Within r²SCAN+rVV10, cubic perovskite TlMnCl3 [Pm-3m] is found to have a polycrystalline shear modulus G of 20.8 GPa, a tensile modulus (isotropic) of 53.6 GPa, a Poisson coefficient ν in the isotropic approximation of 0.288, a C11 of 74.1 GPa, a C12 of 26.2 GPa and a C13 of 26.2 GPa.
DyNiSb [F-43m] was studied in MS2, where its lattice constant a equals 6.256 angstrom. Experimentally, it has a = 6.308 Å (diffraction).
CsTi₃Bi₅ [P6/mmm, no. 191] was studied in GGA-PBEsol, where its formation energy equals -0.34 eV/atom.
Be [P6₃/mmc, no. 194] was studied in r²SCAN+rVV10, where its polycrystalline shear modulus G equals 168 GPa, its tensile modulus (isotropic) equals 348 GPa, its Poisson coefficient ν in the isotropic approximation equals 0.0367, its C11 equals 331 GPa, its C12 equals 27.5 GPa and its C13 equals 2.7 GPa. As measured, Be (P63/mmc) has a shear modulus of 145 GPa (hcp, polycrystal, 298 K, hot extruded from powder, textured, torsion test), a Young's modulus of 303 GPa (hcp), a Poisson's ratio of 0.08 (I-70A commercial grade), a C11 of 288.8 GPa (hcp, single crystal, 298 K, adiabatic), a C12 of 26.7 GPa (single crystal, 298 K, adiabatic) and a C13 of 14 GPa (single crystal, 298 K, adiabatic).
Within BEEF-vdW, ZrSnS3 [Pnma] (remark: without LO-TO splitting) is found to have a highest Γ-point phonon frequency of 320 cm-1. In experiments on ZrSnS3 (Pnma), the highest zone-centre phonon is 331.5 cm⁻¹ (single crystal, 5 K, Raman).
RbCuZrS₃ [Cmcm, no. 63] was studied in HSEsol, where its computed bandgap energy equals 1.45 eV. In the lab, it shows a band gap of 1.44 eV (diffuse reflectance).
Within PBE0, farringtonite Mg₃(PO₄)₂ [P2₁/c, no. 14] is found to have a lattice constant a of 5.078 angstrom, a unit cell dimension b of 8.243 angstrom, a lattice constant c of 8.859 angstrom and an interaxial angle β of 120.49 degrees. In experiments on it, a = 7.604, b = 8.239, c = 5.079 Å (farringtonite, Mg3(PO4)2-I, 298 K, P21/n setting, powder XRD, on the paper's own axes).
Ti₂GeC MAX phase was studied in revPBE+D3, where its bulk modulus equals 177 GPa. When it is measured, the bulk modulus is 211 GPa (298 K, compression).
Within PBE+D3, alpha-USi₂ is found to have a formation energy of -0.37 eV/atom. Experimentally, it has a formation enthalpy of -131 kJ/mol (direct-reaction calorimetry).
Within optB86b-vdW, periclase (MgO) (remark: without LO-TO splitting) is found to have a highest Γ-point phonon frequency of 386 cm-1. Measurements on it find a highest zone-centre phonon of 401 cm⁻¹ (rocksalt, powder, IR absorption).
Within PBE+D3, D022 TiAl3 [I4/mmm] is found to have a formation energy of -0.41 eV/atom. Experiment gives it a formation enthalpy of -145.6 kJ/mol (300 K).
Within PBE+D3, chalcopyrite-type ZnSnP₂ (remark: of the electrons alone, at long wavelengths) is found to have a real part of the refractive index of 3.48 and a double refraction of 0.00187.
Within r²SCAN, Th3Si2 [P4/mbm] is found to have a V/N of 25.7 Å³/atom. When Th3Si2 (P4/mbm) is measured, the volume is 25.50 Å³/atom (diffraction).
Within PBE+D3, chalcopyrite ZnSnAs₂ [I4̄2d, no. 122] is found to have a bulk modulus of 60 GPa.
cadmoindite (CdIn₂S₄) was studied in HSE, where its V/N equals 23.1 Å³/atom. As measured, it has a volume of 22.48 Å³/atom (diffraction).
zinc-blende HgSe [F4̄3m, no. 216] was studied in GGA-PBEsol, where its P-wave velocity equals 2.96 km/s, its transverse elastic wave velocity equals 1.34 km/s and its characteristic Debye temperature Θ equals 144 K. Experiment gives HgSe (F-43m) a Debye temperature of 151 K.
Li₂In₂GeS₆ [Cc, no. 9] was studied in B3LYP, where its lattice constant a equals 12.536 angstrom, its unit cell dimension b equals 7.309 angstrom, its lattice constant c equals 12.481 angstrom and its interaxial angle β equals 109.85 degrees. In experiments on Li2In2GeS6 (Cc), a = 12.165, b = 7.084, c = 12.131 Å (single crystal, 296 K, single-crystal diffraction, on the paper's own axes).
Cr₅Ge₃ [I4/mcm, no. 140] was studied in r²SCAN+D4, where its V/N equals 14.9 Å³/atom.
spinel ZnCo₂O₄ was studied in B3LYP, where its lattice constant a equals 8.137 angstrom. Measurements on it find a = 8.047 Å (spinel).
defect chalcopyrite CdGa2S4 [I-4] was studied in B3LYP, where its formation energy equals -0.84 eV/atom.
Hf3Ge2 [P4/mbm] was studied in revPBE+D3, where its V/N equals 18.3 Å³/atom.
Cs₂In₂(Te₄O₁₀)(TeO₃)₂ [P1̄, no. 2] was studied in rev-vdW-DF2, where its computed bandgap energy equals 2.98 eV.
trigonal Se [P3₂21, no. 154] was studied in GGA-PBEsol, where its clamped-ion dielectric permittivity ε(∞) equals 23.4. Experimentally, it has an electronic permittivity of 7.7 (trigonal, in the basal plane).
sigma-phase Ta₂Al was studied in HSE06, corrected for spin-orbit coupling, where its formation energy equals -0.33 eV/atom. When Ta2Al (P42/mnm) is measured, the formation enthalpy is -0.118 eV/atom (298 K, Knudsen effusion mass spectrometry).
Within rev-vdW-DF2, cochromite (CoCr₂O₄) is found to have a formation energy of -1.78 eV/atom. When it is measured, the formation enthalpy is -1432.2 kJ/mol (spinel, 298 K).
GdPt2 [Fd-3m] was studied in r²SCAN, where its formation energy equals -1.13 eV/atom. When GdPt2 (Fd-3m) is measured, the formation enthalpy is -299.9 kJ/mol, or -1.036 eV/atom (powder, direct synthesis calorimetry).
argyrodite-type Ag₇AsS₆ was studied in PBE+D3, where its lattice constant a equals 10.382 angstrom. In the lab, Ag7AsS6 (P213) shows a = 10.475 Å (diffraction).
Fe₂As [P4/nmm, no. 129] was studied in HSEsol, where its V/N equals 13.7 Å³/atom. When it is measured, the volume is 13.10 Å³/atom (diffraction).
layered perovskite Sr₂RuO₄ [I4/mmm, no. 139] was studied in PBE+D3, where its polycrystalline shear modulus G equals 64.9 GPa, its tensile modulus (isotropic) equals 169 GPa, its Poisson coefficient ν in the isotropic approximation equals 0.304, its C11 equals 243 GPa, its C12 equals 140 GPa and its C13 equals 72.1 GPa. When it is measured, the shear modulus is 66.79 GPa (single crystal, 295 K), the C11 is 232 GPa (single crystal, 300 K, resonant ultrasound spectroscopy), the C12 is 128 GPa (single crystal, 4 K, pulse-echo ultrasound) and the C13 is 85 GPa (tetragonal layered perovskite, single crystal, 4 K, resonant ultrasound spectroscopy).
Within G₀W₀@HSE06, TlAsSe₂ [P2₁/c, no. 14] (after r2SCAN+rVV10 structural relaxation) is found to have a computed bandgap energy of 1.82 eV.
Within BEEF-vdW, AlB2-type VB₂ is found to have a total magnetic moment per atom of 0.00 μ_B/atom.
Within LAK, rock-salt YbS [Fm-3m] is found to have a polycrystalline shear modulus G of 53.0 GPa, a tensile modulus (isotropic) of 126 GPa, a Poisson coefficient ν in the isotropic approximation of 0.191, a C11 of 169 GPa, a C12 of 17.9 GPa and a C13 of 17.9 GPa.